| Compound | Symmetry | System | Theory | Remark | Largest local spin magnetic moment μ_spin [Bohr magnetons] | experiment |
|---|---|---|---|---|---|---|
| Ba3BVO7 | P63mc | - | PBE+U | - | 0.000 | - |
| Mn2Cu3Ni3 | P-4m2 | - | PBEsol | - | 3.543 | - |
| LaCeO3 | P3m1 | - | PBE0 | - | 0.961 | - |
| VFeCl6 | - | nanosheet | RPBE | - | 3.774 | - |
| Ba2Mn3O5 | C2/m | - | PBE+U | - | 4.520 | - |
| Ba3ZnV2O9 | P-3m1 | - | PBE+U | - | 0.000 | - |
| CrPS4 | C2/m | FM state | HSE06 | - | 2.817 | CrPS4 (C2/m): ordered moment = 2.8 μB (for Cr, give or take 0.1, at 3 K, by neutron diffraction, on a powder) |
| K2AgFeF6 | Fm-3m | - | PBEsol | not the ground state | 4.136 | - |